1. InTi2B (P63/mmc): DFT-PBEsol c33 214.2 GPa, c44 68.26 GPa, polycrystalline Poisson's ratio ν (Hill average) 0.237, longitudinal wave speed cL in a polycrystal 5.989 km s⁻¹, polycrystalline shear wave velocity 3.515 km s⁻¹, θD from the mean sound velocity 462.4 K
2. L12 PtPd3: DFT-PBE (remark: doubtful: the average over energy may be far from the value at the Fermi level itself, and can even change the other way) density of states N(E) averaged over approximately EF ± 0.4 eV 1.601 states/eV per atom
3. Zn4TeSe3 (P-43m): Stillinger-Weber (force field) volume per atom 24.3 Å3/atom
4. half-Heusler NiScSb: PET-OMAD-S (machine-learned potential) bulk elastic modulus 108 GPa
5. Al4OsNi3 (Im-3m): rSCAN volume per atom 12.2 Å3/atom
6. ZnTe (zinc telluride), -1.5% equibiaxial strain in (110): bond-order (force field) volume per atom 27.0 Å3/atom [experimental value: unstrained ZnTe (F-43m): volume 28.08 Å³/atom (diffraction)]
7. Al2TaRu3 (P4/mmm): PET-OMat-S (machine-learned potential) lowest optical phonon frequency at Γ (imaginary shown as negative) 92.81 cm^-1
8. ordered In0.25Al0.75Sb (P-43m): HSE06@PBE calculated minimum vertical band gap 1.492 eV
9. Nb3Ir (Pm-3n): DFT-PBEsol crystal density 11.73 g/cc, mean nearest-neighbour distance 2.630 Å, cell parameter a 5.108 Å, mean bond length between the Nb site and its 14 nearest neighbours 2.968 Å [experimental value: density 11.52 g/cm³, a = 5.139 Å (A15)]
10. gray antimony (Sb): DFT-PBEsol direction-averaged Drude plasma frequency 2.486 eV, unscreened plasma energy in the basal plane 2.704 eV, c-axis unscreened plasma energy 1.979 eV, directionally averaged resistivity–mean free path product 72.75 10⁻¹⁶ Ω m², ab-plane ρ × λ 67.09 10⁻¹⁶ Ω m²
11. NaBiS2 (sodium bismuth sulfide) (R-3m): DFT-PBEsol arithmetic mean of the Voigt and Reuss shear moduli 26.44 GPa, Young's modulus E in the Hill approximation 66.12 GPa, c11 92.38 GPa, c12 27.63 GPa, c13 26.43 GPa
12. Sn3In (I4/mmm): DFT-PBEsol volume per atom 26.3 Å3/atom
13. Ta2HfC3 (P-3m1): PET-OMat-S (machine-learned potential) volume per atom 11.6 Å3/atom
14. MgO (magnesium oxide), at p = 3 GPa: GW (G0W0 from PBE) calculated E_gap 7.38 eV [experimental value: MgO (Fm-3m) at ambient pressure: band gap 7.67 eV (ground-state structure, not zinc-blende; at Γ)]
15. WSi (Pm-3m): PET-OMAD-S (machine-learned potential) (remark: without LO-TO splitting) ω_max(Γ) 301 cm^-1
16. alpha-hafnium, at p = 1 GPa: CHGNet 0.3.0 (machine-learned potential) lowest optical phonon frequency at Γ (imaginary shown as negative) 33.75 cm^-1